[HSE06+D3(BJ)] PtS₄Se₂Sn₂ (space group C2/m), +1% (100) biaxial strain: computed band gap = 1.1 eV
[GW (G0W0@PBE)] calcium carbide (space group P4₂/mnm): computed band gap = 3.8 eV
[HSE12s] rock-salt SrO (space group Fm-3m), +1.2% biaxial strain in the (110) plane: computed band gap = 5.0 eV [expt.: unstrained SrO (Fm-3m): band gap = 5.7 eV]
[DFT-HSE06] titanium germanide (Ti₇Ge) (space group Pm-3): computed band gap = 0.0 eV
[DFT (LDA)] ordered Ba₀.₅Ca₀.₅MoN (space group P-4m2): computed band gap = 0.0 eV
[DFT-HSE06] Y2Ir2Cu (space group Immm), -1.5% uniaxial strain along [010]: computed band gap = 0.0 eV
[DFT-r2SCAN] barium silver gold arsenide (Ba₂AgAu₄As₃) (space group P-4m2), lattice fixed to that of Ba₂AgAu₄Sb₃: computed band gap = 0.0 eV
[SCAN0] cesium silver chloride (CsAg₂Cl₃) (space group Immm), lattice fixed to that of RbAg₂Cl₃: computed band gap = 4.0 eV
[MS1] ordered AlP₀.₂₅As₀.₅Sb₀.₂₅ (space group P-4m2): computed band gap = 1.5 eV
[DFT-HSE06] magnesium strontium oxide (Mg₂SrO₃) (space group P-3m1): computed band gap = 4.8 eV
[TPSSh] BCdMg₂N₃ (space group P6₃/mmc): computed band gap = 0.4 eV
[HSEsol+SOC] Ag₂CuNiTi₂Zn₂ (space group P-4m2): computed band gap = 0.0 eV
[r2SCAN+D3(BJ)] MoW2N6 (space group C222), at 1 GPa: computed band gap = 1.0 eV
[DFT-r2SCAN] C₂SiTi (space group P3m1), ε = -3% along [0001], all other strain components zero: computed band gap = 1.2 eV
[DFT-HSE06] B₂Se₄Sr (space group Cccm), lattice fixed to that of SrB₂S₄: computed band gap = 2.2 eV
[DD-r2SCANH] Cs2LiAuF6 (space group I4/mmm): computed band gap = 6.2 eV